| Crystal | Symmetry | System | Method | Remark | Volume [Å³/atom] | experiment |
|---|---|---|---|---|---|---|
| copper iron selenide (Cu5FeSe6) | P3m1 | - | PET-OMat-S (machine-learned potential) | - | 19.9 | - |
| Ba2N | R-3m | - | PBE+D3(BJ) | - | 34.2 | volume 35.03 Å³/atom (293 K, diffraction) |
| tetragonal rutile tin(IV) oxide | - | - | SevenNet-0 (machine-learned potential) | - | 12.6 | volume 11.91 Å³/atom (diffraction) |
| As | Cmce | - | optB88-vdW | doubtful: it relaxed to a cell whose proportions differ from the given one's by over 8% | 25.2 | volume 22.43 Å³/atom (diffraction) |
| indium gallium phosphide (InGaP2) | P3m1 | - | CHGNet 0.3.0 (machine-learned potential) | - | 23.1 | - |
| MgReSbBi | I4/mmm | 1 GPa | PBEsol | - | 21.9 | - |
| RbYMn2O6 | P-6m2 | - | SevenNet-l3i5 (machine-learned potential) | - | 13.0 | - |
| Sr2TiNbO6 | P4/mmm | +1.2% biaxial strain in the (110) plane | MACE-MPA-0 (machine-learned potential) | - | 13.2 | - |
| Ca2SbVO6 | I4/m | - | LDA | - | 11.5 | - |
| Ni2GeSi | Pmn2_1 | biaxially strained by +2% in the (010) plane | PET-OMat-S (machine-learned potential) | - | 13.1 | - |
| NiO (nickelous oxide) | P4_2/mnm | - | PBE | - | 11.9 | NiO (Fm-3m): volume 9.08 Å³/atom (diffraction) |
| hafnium tungsten carbide (HfWC2) | R-3m | biaxially strained by -1.2% in the (11-20) plane | PBE | - | 11.2 | - |
| yttrium silver boride (YAg3B) | Pm-3m | - | LDA | - | 16.8 | - |
| anti-NiAs-type niobium(III) nitride | - | - | PBE | - | 10.7 | volume 10.55 Å³/atom (diffraction) |
| LaTaO4 (lanthanum orthotantalate) | P-4m2 | - | PBE | - | 12.8 | LaTaO4 (Cmc21): volume 13.63 Å³/atom (diffraction) |
| scandium indium nitride (ScIn2N3) | Cmc2_1 | under uniaxial strain of +1% in the [001] direction | PBE | - | 15.5 | - |